formula; symmetry; system; functional; remark; highest zone-center phonon [cm⁻¹]; measured
AlInN2; P3m1, No. 156; under an applied pressure of 6 GPa; PET-OMat-S (machine-learned potential); without LO-TO splitting; 731; -
Mo2N3Ti; P2/m, No. 10; -; PET-OMAD-S (machine-learned potential); without LO-TO splitting; 696; -
CsCl-type InRh; -; -; PBE; without LO-TO splitting; 166; -
GeSi3; R3m, No. 160; +1.5% (0001) biaxial strain; LDA; without LO-TO splitting; 486; Si0.75Ge0.25 (diamond-type random alloy, Fd-3m): highest zone-centre phonon = 502 cm⁻¹ (film, 300 K, Raman scattering)
InBNP; P3m1; at 12 GPa; PBE; without LO-TO splitting; 969; -
AlN2Y; R-3m, No. 166; -; PBEsol; without LO-TO splitting; 622; -
S2Ta; -; sheet; PBEsol; without LO-TO splitting; 393; -
AlB2In2P5; Cm, No. 8; -; SevenNet-l3i5 (machine-learned potential); without LO-TO splitting; 723; -
B3 OZn; -; -3% (110) biaxial strain; LDA; without LO-TO splitting; 466; unstrained OZn (P63mc): highest zone-centre phonon = 551.7 cm⁻¹ (single crystal, 10 K, inelastic neutron scattering)
Sn2GePb5; Pmm2; -; PBE; without LO-TO splitting; 173; -
GaAlO3; R-3c; -; r2SCAN; without LO-TO splitting; 732; -
half-Heusler GeHfPt; -; -; PW91; without LO-TO splitting; 176; -
CdLi3; Fm-3m, No. 225; -; PBE; without LO-TO splitting; 343; -
Al3Nb2Zr3; P63/mcm, No. 193; -; PET-OMAD-S (machine-learned potential); without LO-TO splitting; 324; -
NaTl2Bi; Fm-3m; -; PW91; "doubtful: differences from other cells or methods may come from unequal k-meshes, smearings or other settings; without LO-TO splitting"; 102; -
Al2CuPd; P-3m1, No. 164; -; PBEsol; without LO-TO splitting; 276; -
AsFe; F-43m, No. 216; -; PBE; without LO-TO splitting; 320; -
InLiO8W2; P2, No. 3; -; PET-OMAD-S+D3(BJ) (machine-learned potential); without LO-TO splitting; 903; -
S; P3221, No. 154; -0.75% (0001) biaxial strain; r2SCAN+D3(BJ); without LO-TO splitting; 509; unstrained S (orthorhombic S8, Fddd): highest zone-centre phonon = 470 cm⁻¹ (powder, Raman)
Al4PAs2Sb; Pmm2; -; r2SCAN; without LO-TO splitting; 419; -
O4SiTi; P-3m1, No. 164; -; MACE-MPA-0 (machine-learned potential); without LO-TO splitting; 1086; -
Si3Sn; Fmm2, No. 42; +0.75% (010) biaxial strain; SevenNet-l3i5 (machine-learned potential); without LO-TO splitting; 421; -
C2HfNb; P4/mmm, No. 123; -; MACE-MPA-0 (machine-learned potential); without LO-TO splitting; 589; -
wurtzite AlN; P63mc, No. 186; +1.2% shear, axes [0001] and [1-100]; PBE; without LO-TO splitting; 708; AlN (F-43m): highest zone-centre phonon = 646 cm⁻¹ (film, infrared spectroscopic ellipsometry)
LaNaO6RuTa; F-43m, No. 216; -; CHGNet 0.3.0 (machine-learned potential); without LO-TO splitting; 852; -
CNTiW; Pmm2, No. 25; -; PET-MAD-S 1.6 (machine-learned potential); without LO-TO splitting; 679; -
MgO3Pb; R3c, No. 161; -; MACE-MPA-0 (machine-learned potential); without LO-TO splitting; 603; -
CrB-type CaSi; -; under an applied pressure of 6 GPa; PBEsol; without LO-TO splitting; 424; CaSi (Cmcm): highest zone-centre phonon = 355.9 cm⁻¹ (film, micro-Raman at room temperature)
GeHfO4; P-4m2, No. 115; -; SevenNet-l3i5 (machine-learned potential); without LO-TO splitting; 727; -
wurtzite CdS; P63mc, No. 186; -; SevenNet-l3i5+D3(BJ) (machine-learned potential); without LO-TO splitting; 285; CdS (F-43m): highest zone-centre phonon = 246 cm⁻¹ (film, 4.1 nm, 100 K, in situ resonant Raman)
Al2GaInO6; R3, No. 146; +1% (0001) biaxial strain; PBE; without LO-TO splitting; 657; -
ReMoTe4; -; sheet; SevenNet-0 (machine-learned potential); "doubtful: it relaxed to a cell whose proportions differ from the given one's by over 8%; without LO-TO splitting"; 195; -